CH4P2Te (space group #18), pressurized to 0.5 GPa | rev-vdW-DF2 | theoretical minimum direct band gap 0.787 eV
Ag3Ga2FeSeS5 (space group P1) | r²SCAN | net magnetization 0.42 μB per atom
LuInCl6 (space group #12) | vdW-DF-cx (remark: doubtful) | direction-averaged hole mass mh (harmonic mean) 2.005 m_e
Pb5MgSe3S3 (space group #123) | HSE | theoretical minimum direct band gap 0.826 eV | direction-averaged hole mass mh (harmonic mean) 0.167 m_e
gamma-nickel, under uniaxial strain of -1.5% in the [111] direction | TPSS | net magnetization 0.64 μB per atom [experiment: unstrained Ni (fcc, Fm-3m): saturation moment per atom = 0.62 μB]
C12H8Br2AuN4 (space group #2), pressurized to 2.5 GPa | HSE06+D3(BJ) | volume 11.1 Å^3/atom
C7H4NiO2S7 (space group #15) | optB88-vdW+U | direction-averaged hole mass mh (harmonic mean) 3.403 m_e
InGa5BAs7 (space group #160) | PET-OMAD-S (machine-learned potential) | incompressibility 67 GPa
Sr8SnPbO12 (space group #148), under uniaxial strain of -2% in the [11-20] direction | GGA-PBEsol | volume 15.4 Å^3/atom
NiTi (space group #157), under uniaxial strain of -2% in the [0001] direction | EAM (force field) (remark: doubtful) | volume 14.0 Å^3/atom [experiment: unstrained NiTi (P21/m): volume = 13.64 Å³/atom (diffraction)]
Mg4S2SeTe (space group #121) | r²SCAN | volume 25.9 Å^3/atom
Cr5Sn (space group Cmmm) | RPA@r²SCAN | heat of formation 0.14 eV/atom
Ta2W3CrN6 (space group #12) | PBEsol+DMFT | maximum long-time d-shell magnetic moment in the paramagnetic phase 0.510 μB | max. instantaneous d moment 1.834 μB | m*/m_band 1.236
Cu2STe (space group I-42d) | MACE-MPA-0 (machine-learned potential) | elastic tensor component C44 16.90 GPa | Voigt-Reuss-Hill Poisson ratio ν_VRH 0.420 | polycrystalline longitudinal sound velocity 3.619 km s⁻¹ | transverse acoustic velocity vT in polycrystalline form 1.347 km s⁻¹ | ΘD (elastic) 163.9 K
PtCu4In (space group P-6m2) | r²SCAN (remark: doubtful: it includes the strain energy of another functional's geometry) | heat of formation 0.00 eV/atom
LaPt2SbAs (space group #129) | PET-OMat-S (machine-learned potential) (remark: without LO-TO splitting) | highest phonon wavenumber at q = 0 (without LO–TO splitting) 204 cm-1